Calculated properties

1. (001) orthorhombic chromium monoboride surface, 7.2 Å slab: rev-vdW-DF2 net magnetization 0.26 μ_B/atom
2. HfTiNbVO8 in Pm, no. 6: DFT (LDA) net magnetization 0.16 μ_B/atom
3. Co (cobalt), (0001)-cut slab, around 14 angstroms thick, outermost cobalt swapped out for iron: vdW-DF-C09 net magnetization 1.85 μ_B/atom
4. TiVO4 in Cmcm, no. 63: DFT (LDA) net magnetization 0.00 μ_B/atom
5. MnZn in Pm-3m, no. 221: DFT-PBEsol net magnetization 1.40 μ_B/atom
6. TiCrBr5Cl, ultrathin sheet: DFT-PBE net magnetization 0.50 μ_B/atom
7. Li2CuMoWO8 in P1, no. 1: DFT-r2SCAN net magnetization 0.08 μ_B/atom
8. BaCaRu2O6 in Fm-3m: DFT-r2SCAN net magnetization 0.42 μ_B/atom
9. (10-10) hexagonal Laves phase Be2Fe surface, 7.2 Å slab: DFT-PBEsol net magnetization 0.66 μ_B/atom
10. MnBi in P63/mmc, (10-10) surface, 7.3 Å film: DFT-PBEsol net magnetization 1.77 μ_B/atom
11. (110) L21 Ni2MnSn surface, 4.2 Å slab: DFT-PBEsol net magnetization 1.13 μ_B/atom
12. tetrataenite (NiFe), (110) facet, 10.5 Å slab: WC net magnetization 1.67 μ_B/atom
13. Fe3Co2 in R-3m, (0001) surface, 12.3 Å film: DFT-PBE net magnetization 2.29 μ_B/atom
14. α-iron: optB88-vdW net magnetization 2.10 μ_B/atom [measured: saturation moment per atom = 2.22 μB (magnetization)]
15. CdCl2-type manganese(II) chloride: DFT (LDA) (remark: not the ground state) net magnetization 1.67 μ_B/atom
16. Mn3Co3AsP2 in P-62m, no. 189: DFT-PBE net magnetization 1.03 μ_B/atom
17. Mg2FeNiF8 in Immm, no. 71: LDA+U net magnetization 0.50 μ_B/atom
18. (100) RuCo2 surface in C2/m, no. 12, 9.0 Å slab: DFT-r2SCAN net magnetization 1.34 μ_B/atom
19. Fe4HfMnO8 in F-43m, no. 216: DFT-r2SCAN (remark: not the ground state) net magnetization 1.64 μ_B/atom
20. (110) MnFe2Ni surface in P4/mmm, no. 123, 3.4 Å slab: DFT-PBE net magnetization 2.30 μ_B/atom
21. PdCrSb2, (10-10)-cut slab, around 7 angstroms thick, outermost antimony swapped out for phosphorus: AM05 net magnetization 0.66 μ_B/atom
22. NbMn, (010)-cut slab, slab thickness ca. 11 Å, Miller indices {110} referred to the underlying cubic lattice: DFT-PBE net magnetization 0.41 μ_B/atom
23. (001) monoclinic tricobalt tetraselenide surface, 10.6 Å slab: rSCAN net magnetization 0.41 μ_B/atom
24. SrBaRhO4 in I4mm, no. 107: SCAN (remark: doubtful) net magnetization 0.15 μ_B/atom